Calculated properties

Measurements on CO2 (Pa-3) find a volume of 14.82 Å³/atom (150 K, diffraction).
Q: What does PET-OMat-S+D3(BJ) (machine-learned potential) give for CO2 in R-3m?
A: The volume is 15 Å^3/atom.

Q: What does GGA-PBEsol give for AlB4N5 in I-4 (uniaxial [001] strain of +3%, laterally clamped)?
A: The mh* (harmonic average over directions) is 0.600 m₀, the total energy per atom referenced to zero strain is 11.01 meV atom⁻¹ and the σ (uniaxial, tension positive) is 17.86 GPa.

Q: What does r²SCAN give for ScFeC2 in Amm2 (remark: doubtful)?
A: The volume is 11 Å^3/atom.

Task: estimate the LDA result for Ca3Sc2O6 in I4/mmm.
Answer: volume 13 Å^3/atom

Q: What does HSE give for Zr3TaV8 in R3m?
A: The volume is 16 Å^3/atom.

As measured, unstrained W (Im-3m) has a band gap of 0 eV (a metal, no gap).
Q: What does LDA give for alpha-W (under uniaxial strain of -0.5% in the [110] direction)?
A: The calculated energy gap is 0.0 eV.

Q: What does r²SCAN give for Sc6Bi2SbTe3 in C2/m (biaxially strained by -1.5% in the (001) plane)?
A: The density of states N(E) averaged over approximately EF ± 0.4 eV is 0.554 states/eV per atom, the total energy per atom referenced to zero strain is 3.697 meV atom⁻¹ and the ⟨σ∥⟩ (tension positive) is -1.518 GPa.

Q: What does GGA-PBEsol give for Ta4Fe3 in P6/mmm?
A: The volume is 14 Å^3/atom.

Q: What does GGA-PBEsol give for Ca2MgHgAs4 in I-4m2?
A: The density of states N(E) averaged over approximately EF ± 0.2 eV is 0.162 states/eV per atom.

Task: estimate the HSE result for LuAlH6 in R-3m.
Answer: calculated direct band gap 3.804 eV

Q: What does r²SCAN give for MgZn2O3 in I-4m2 (+1% biaxial strain in the (110) plane)?
A: The total energy per atom referenced to zero strain is 0.728 meV atom⁻¹ and the ⟨σ∥⟩ (tension positive) is 0.990 GPa.

Task: estimate the LDA result for Mg2RuCu in P4/mmm (+3% biaxial strain in the (110) plane).
Answer: volume 15 Å^3/atom